Within r²SCAN+rVV10, BiB3S4Cl (P-1) is found to have a ΔHf of -0.55 eV per atom. Within the learned potential PET-MAD, at its own relaxed structure and not DFT's, MgTiRh6B (F-43m) is found to have a V (MLIP-relaxed) of 13.50 Å³/atom, a formation energy (MLIP relaxation, no DFT) of -0.581 eV per atom and an E_hull (ML potential only, no DFT relaxation) of 2 meV/atom. Sr4Ag2C6Se5 (P-1) was studied in r²SCAN+rVV10, where its shear modulus μ equals 31 GPa and its Young's modulus of elasticity equals 81 GPa. Within r²SCAN+U+rVV10, CoI2 (Pnnm) is found to have a calculated VBM–CBM gap of 1.61 eV. In experiments on CuCrO2 (R-3m), the ordered moment is 2.8 μB (single crystal, for Cr, 5 K, neutron diffraction). 2H delafossite CuCrO2 was studied in r²SCAN+U, where its max. atomic moment equals 2.44 μB, its spontaneous magnetization equals 0.00 T and its E(lowest non-FM order) − E(FM) equals -4 meV per magnetic atom. Th3Si2 (P4/mbm) was studied in r²SCAN, where its net spin moment equals 0.00 μB/atom. SiAs2O4 (P42/m) was studied in HSE06, where its calculated direct band gap equals 2.87 eV. Tl2HgF4 (Cmmm) was studied in HSE06, where its calculated VBM–CBM gap equals 2.74 eV.